Simulation summary

Hg₅Se₂Te₃ [R3m] by PET-OMat-S (machine-learned potential) => mean atomic volume 34.5 Å³ per atom
InAlS₃ [R3̄] by WC => mean atomic volume 19.8 Å³ per atom
Cd₆S₃Se₂Te [P4/mmm], at 4 GPa by GGA-PBE => mean atomic volume 21.9 Å³ per atom
Sn₂C₃Si₃ [P3m1] by MACE-MPA-0 (machine-learned potential) => mean atomic volume 16.1 Å³ per atom
HfZrO₄ [P2₁/m], -1% biaxial strain in the (001) plane by GGA-PBEsol => mean atomic volume 10.8 Å³ per atom
AlNiCu [I4mm] by MACE-MPA-0 (machine-learned potential) => mean atomic volume 12.1 Å³ per atom
zinc-blende HfN by GGA-PBEsol => mean atomic volume 14.5 Å³ per atom [observed: HfN (Fm-3m): volume = 11.53 Å³/atom (diffraction)]
NiSi [Fm3̄m] by GFN1-xTB (tight binding) => mean atomic volume 14.5 Å³ per atom [observed: NiSi (Pnma): volume = 12.09 Å³/atom (diffraction)]
Cu₂ZnO₄ [I4₁/amd] by r²SCAN => mean atomic volume 10.9 Å³ per atom
Ge9Si [R3m] by GGA-PBEsol => mean atomic volume 22.5 Å³ per atom
Mg₂CdSn₅Se₈ [Pm] by rev-vdW-DF2 => mean atomic volume 27.7 Å³ per atom
NbN [Fm3̄m] by r²SCAN => mean atomic volume 11.0 Å³ per atom [observed: volume = 10.57 Å³/atom (diffraction)]